crystal & symmetry & system & method & remark & result & experiment \\
\hline
Zr$_2$Ni$_2$Sn & No. 127 & - & GGA-PBEsol & the lattice has imaginary phonons at 295 K in one or more functionals & lattice constant a 7.0304 Å; lattice constant c 3.3789 Å & a = 7.066, c = 3.414 Å (diffraction) \\
zinc- and tungsten-codoped wurtzite GaN, with 6.25% and 2.08% of cation sites occupied, respectively & - & no applied stress, one SQS realization with cell contents Ga$_{44}$Zn$_3$WN$_{48}$ & HSE & not checked against measurements & lattice constant a 3.198 Å; lattice constant c 5.190 Å & - \\
wurtzite AlN with Si on 6.25% of the cation sites and compensating vacancies on 2.08% of the cation sites & - & (0001) film at 0% biaxial strain, one quasi-random Al44Si3N48 cell & GGA-PBEsol & not checked against measurements & lattice constant a 3.104 Å; lattice constant c 4.976 Å & - \\
wurtzite AlN with 33.3% Sc on the cation sublattice & - & (0001) film, in-plane biaxial strain +3%, a single quasi-random Al$_{32}$Sc$_{16}$N$_{48}$ configuration & DFT-LDA & not checked against measurements & lattice constant a 3.343 Å; lattice constant c 4.645 Å & - \\
sphalerite-type GaN with Zn and Mo occupying 6.25% and 2.08% of the cation sublattice, respectively & - & no applied stress, one SQS realization with cell contents Ga$_{44}$Zn$_3$MoN$_{48}$ & DFT-LDA & not checked against measurements & lattice constant a 4.467 Å & - \\
GaN in the NaCl (B1) structure containing 8.33% magnesium and 8.33% silicon on the metal sites & - & no applied stress, one SQS realization with cell contents Ga$_{40}$Mg$_4$Si$_4$N$_{48}$ & r²SCAN & not checked against measurements & lattice constant a 4.202 Å & - \\
Ta$_4$N$_5$ & No. 87 & - & r²SCAN & - & lattice constant a 6.864 Å; lattice constant c 4.267 Å & a = 6.835, c = 4.272 Å \\
wurtzite AlN with Zn on 12.5% of the cation sites and W on 4.17% of the cation sites & - & stress-free, one quasi-random Al40Zn6W2N48 cell & HSE & not checked against measurements & lattice constant a 3.145 Å; lattice constant c 5.012 Å & - \\
Al-doped rutile TiO$_2$ with 2 Al replacing Ti and 1 O vacancy per 16 formula units & - & (101) epilayer commensurately strained on SnO$_2$, most stable atomic arrangement identified, sp. gr. P1, crystallographic axes of ideal rutile & r2SCAN+rVV10 & not checked against measurements; the rutile cell can't hold a distortion that may lower it; for one orientation of the dopants & lattice constant a 4.730 Å; lattice constant b 4.747 Å; lattice constant c 2.919 Å; volume per formula unit 32.68 Å³; largest deviation of a cell angle from 90° 3.9 degrees & - \\
wurtzite AlN with 25% Lu on the cation sublattice & - & no applied stress, one SQS realization with cell contents Al$_{36}$Lu$_{12}$N$_{48}$ & DFT-LDA & not checked against measurements & lattice constant a 3.239 Å; lattice constant c 5.028 Å & - \\
γ-TiAl & P4/mmm & - & RPBE & - & lattice constant a 2.846 Å; lattice constant c 4.106 Å & TiAl (tetragonal P4/mmm): a = 2.826, c = 4.074 Å (phase in multiphase Dy-doped Ti-Al alloy, XRD Rietveld refinement) \\
RP-structured Ba$_2$HfO$_4$ & - & I4/mmm film, (001) orientation, biaxial strain of 0%, a ≤ b along the ideal Ruddlesden-Popper axes & DFT-LDA & not checked against measurements & lattice constant a 4.115 Å; lattice constant b 4.115 Å; lattice constant c 13.222 Å; volume per formula unit 111.95 Å³; mean bond angle at the anions that join octahedra 180.0 degrees & - \\